DFT results

compound & symmetry & case & theory & remark & computed band gap [eV] & measured \\
\hline
KBiHf$_{2}$O$_{6}$ & Amm2 & initial space group Amm2 & HSE06@PBE & - & 5.1 & - \\
W2Mo2S7Se & Cm & +1% uniaxial strain along [001] & rev-vdW-DF2 & - & 0.8 & - \\
Ge$_{2}$Y$_{2}$Te$_{5}$ & P$\bar{3}$m1 & - & HSE06@PBE & - & 1.3 & - \\
AlBNAs & P$\bar{6}$m2 & - & r2SCAN+D3(BJ) & - & 0.8 & - \\
InSc$_{2}$AlN$_{4}$ & P$\bar{4}$m2 & +1.5% biaxial strain parallel to (001) & DFT (LDA) & - & 1.9 & - \\
Pt5InPb & P4/mmm & - & DFT-PBE & - & 0.0 & - \\
Hf3ZrO8 & P-4m2 & -1.2% biaxial strain in the (001) plane & GW (G0W0 from PBE) & - & 6.1 & - \\
Al$_{3}$InN$_{4}$ & Pm$\bar{3}$m & - & DFT-PBEsol & - & 2.0 & - \\
K$_{2}$NaScF$_{6}$ & P4/mmm & P4/mmm ordering, 33% unlike pairs & DFT-r2SCAN & - & 4.4 & - \\
Ba$_{2}$CaWS$_{6}$ & I4/m & - & DFT-PBEsol & - & 0.3 & - \\
Ti$_{5}$NiBSi$_{2}$ & Amm2 & +2% biaxial strain parallel to (001) & DFT (LDA) & - & 0.0 & - \\
ZrSi3C2Ge2 & Amm2 & - & DFT-r2SCAN & - & 0.0 & - \\
CaAl$_{2}$Si$_{2}$ & P4mm & - & DFT-PBEsol & - & 0.0 & CaAl2Si2 (CaAl2Si2 type, P-3m1): band gap 0 eV (a metal, no gap) \\
MgZn$_{3}$O$_{4}$ & Pm & - & HSE06@PBE & - & 3.1 & MgZn3O4 (alloy, P63mc): band gap 3.83 eV (film, optical absorption) \\
PdMn & P4/mmm & - & DFT-PBE & - & 0.0 & - \\
MgZn$_{5}$S$_{6}$ & Cm & under uniaxial strain of +3% in the [001] direction & GLLB-SC & - & 3.6 & - \\
SnSi$_{4}$Ge$_{5}$ & R3m & +1% biaxial strain parallel to (11$\bar{2}$0) & GFN1-xTB (tight binding) & - & 0.0 & - \\
In$_{2}$BAs$_{3}$ & P3m1 & constrained to the Ga$_{2}$BAs$_{3}$ lattice & DFT-PBEsol & - & 0.0 & - \\
Tl$_{2}$As$_{2}$SnS$_{6}$ & P$\bar{3}$ & +2.4% equibiaxial strain in (0001), other strain components zero & HSE06@PBE & - & 1.3 & unstrained Tl2As2SnS6 (P-3): band gap 1.68 eV (powder, diffuse reflectance) \\
SnBr4 & P21/c & - & optB86b-vdW & - & 2.4 & - \\
HgZnSe$_{2}$ & P3m1 & +1% biaxial strain parallel to (0001) & DFT-HSE06 & - & 0.6 & - \\
ε-FeSi & - & - & DFT-HSE06 & doubtful: the step to a band edge, which was taken from another method's bands, may not hold here & 1.4 & band gap 0.04 eV (approximate, correlated semiconductor, low-temperature gap) \\
BiSb$_{3}$Te$_{6}$ & - & two-dimensional (2D) nanosheet & PBE0@PBE & - & 1.7 & - \\
Hf$_{2}$Ni$_{2}$Sn & P4/mbm & under uniaxial strain of -1% in the [001] direction & DFT-PBE & - & 0.0 & - \\
Pb$_{2}$ZrTiO$_{6}$ & P4mm & under uniaxial strain of -3% in the [001] direction & GW (G0W0 from PBE) & - & 3.6 & - \\
rhombohedral GeSe & R3m & - & GW (G0W0 from PBE) & doubtful: the step to a band edge, which was taken from another method's bands, may not hold here & 0.2 & GeSe (Pnma): band gap 1.08 eV (powder, optical reflectance) \\
Mn$_{2}$AlGa$_{2}$ & Cmmm & - & DFT-PBEsol & - & 0.0 & - \\
In$_{6}$WO$_{12}$ & R$\bar{3}$ & under uniaxial strain of -1% in the [1$\bar{1}$00] direction & DFT-r2SCAN & - & 2.7 & - \\
BaMnF$_{4}$ & Cmc2$_{1}$ & ISPIN = 1 & LAK & - & 0.0 & - \\
GeSiO$_{4}$ & P2$_{1}$ & - & HSEsol & - & 6.0 & - \\
Cu3Sc2AlO6 & C2/m & - & PBE0 & - & 4.4 & - \\
Pb$_{4}$Bi$_{2}$PN & Amm2 & - & DFT-PBEsol & - & 0.0 & - \\